First-principles data

At the r²SCAN level, hexagonal Ca3Hg3As2P (space group P-6) shows an electronic density of states near the Fermi level (within about 0.2 eV) of 0.349 states/eV per atom. According to GGA-PBE, orthorhombic Ni2AgCuAl2 (space group Amm2) (+3.6% (001) biaxial strain) has an electronic density of states near the Fermi level (within about 0.2 eV) of 0.409 states/eV per atom. According to GGA-PBEsol, an ultrathin sheet of tungsten ditelluride has an electron affinity χ of 3.0 eV. At the GGA-PBE level, wurtzite CuCl (space group P63mc) (-0.5% biaxial strain in the (0001) plane) (remark: without LO-TO splitting) shows a highest phonon wavenumber at q = 0 (without LO–TO splitting) of 250 cm-1. Experimentally, unstrained CuCl (F-43m) has a highest zone-centre phonon of 166 cm⁻¹ (4.2 K, inelastic neutron scattering). At the SevenNet-0 (machine-learned potential) level, Sr2ZrTiS6 (space group P-3m1) shows a lowest optical-branch frequency at the BZ center (negative for an imaginary mode) of -103.8 cm-1. At the rVV10 level, ScB2N3 (space group Amm2) shows a theoretical smallest valence-to-conduction band gap at the same k-point of 0.745 eV. According to PET-OMat-S (machine-learned potential), monoclinic Pb3HgS2Se2 (space group Cm) (remark: without LO-TO splitting) has a highest phonon wavenumber at q = 0 (without LO–TO splitting) of 223 cm-1. According to GGA-PBE, orthorhombic Hf2Nb3 (space group Fmmm) has an atomic volume of 20 Å^3/atom. According to HSE06@PBE, inverse spinel magnesium gallate (space group Imma) has a theoretical smallest valence-to-conduction band gap at the same k-point of 4.091 eV. At the DFT-LDA level, monoclinic TaNbMoSi6 (space group P2) (remark: doubtful: it includes the strain energy of another functional's geometry) shows a ΔHf of -0.6 eV per atom. According to GGA-PBEsol, tetragonal Sr2Co2O5 (space group P4/mmm) (ferromagnetically ordered) has an electronic density of states near the Fermi level (within about 0.2 eV) of 0.644 states/eV per atom, a spin polarisation near the Fermi level of -86.99 % and a largest atomic spin magnetic moment of 2.297 μ_B. Experiment gives SrCoO2.5 (Ima2) an ordered moment of 3.12 μB (for Co, give or take 0.13, the larger of two, on the octahedral site, at 10 K, by neutron diffraction, on a powder). According to r²SCAN, tetragonal HfTiVN3 (space group I4mm) (+1.2% (001) biaxial strain) has an atomic volume of 10 Å^3/atom. At the r²SCAN level, tetragonal MgLaLuO4 (space group I4mm) shows a ΔHf of -3.4 eV per atom. According to GGA-PBE, orthorhombic TaZr2NbSi4 (space group Pmmm) has a crystallographic density Dx of 6.973 g/cc, a mean nearest-neighbor separation of 2.647 Å, an a of 3.739 Å, a lattice parameter b of 4.741 Å, a unit-cell edge length c of 7.638 Å and a mean Ta-site bond distance (CN = 4) of 2.620 Å. At the r²SCAN level, B2 TiPd (space group Pm-3m) shows an electronic density of states near the Fermi level (within about 0.2 eV) of 1.487 states/eV per atom and a Fermi-surface average of vF of 3.623 10⁵ m/s. At the PET-OMAD-S (machine-learned potential) level, orthorhombic gallium (space group Cmce) shows an atomic volume of 19 Å^3/atom. In experiments on it, the volume is 19.59 Å³/atom (diffraction).